TM gives CrSbBi (No. 12) a calculated E_gap of 0.0 eV.

Experimentally, unstrained Na4MgSi2Se6 (C2) has a band gap of 2.85 eV (UV-vis-NIR diffuse reflectance). HSE06 gives Na4MgSi2Se6 (C2) (-2% uniaxial strain along [100]) a calculated E_gap of 3.7 eV.

HSE03 gives ScGe2BiS5 (No. 160) a calculated E_gap of 0.2 eV.

PBEsol gives NiPdCoFe3 (No. 99) a calculated E_gap of 0.0 eV.

BEEF-vdW predicts that Co2Pd3RuSi3 (No. 38) has a calculated E_gap of 0.0 eV.

Experiment gives WTe2 (1T' monolayer, Pmn21) a band gap of 0.06 eV (monolayer, film, ARPES). DD-RSH-CAM gives 2H-tungsten(IV) telluride (at 1 GPa) a calculated E_gap of 1.1 eV.

TM gives Ga2SbP2As (Pmm2) a calculated E_gap of 0.0 eV.

HSE06 predicts that zinc metagermanate (No. 155) (on the lattice of NiGeO3) has a calculated E_gap of 3.9 eV.

WC predicts that NiIrSi4 (No. 166) (+1.6% uniaxial strain along [0001]) has a calculated E_gap of 0.0 eV.

r2SCAN predicts that PdNbTa (No. 129) (-4.5% biaxial strain in the (001) plane) has a calculated E_gap of 0.0 eV.

evGW0@r²SCAN gives PtZrS4 (No. 10) (-1% uniaxial strain along [001]) a calculated E_gap of 1.7 eV.

LDA predicts that ScMn2 (Fd-3m) (on the lattice of ScOs2) has a calculated E_gap of 0.0 eV.

In experiments on LaCuOSe (P4/nmm), the band gap is 2.82 eV. evGW@r²SCAN gives lanthanum copper oxyselenide (No. 129) a calculated E_gap of 3.0 eV.

LDA predicts that ScBiLa2Se6 (No. 225) (at 1 GPa) has a calculated E_gap of 0.8 eV.

HSE06 predicts that PdLi2Se2 (No. 36) has a calculated E_gap of 1.1 eV.

TASK gives MgCdGe2O4 (Pmm2) a calculated E_gap of 1.1 eV.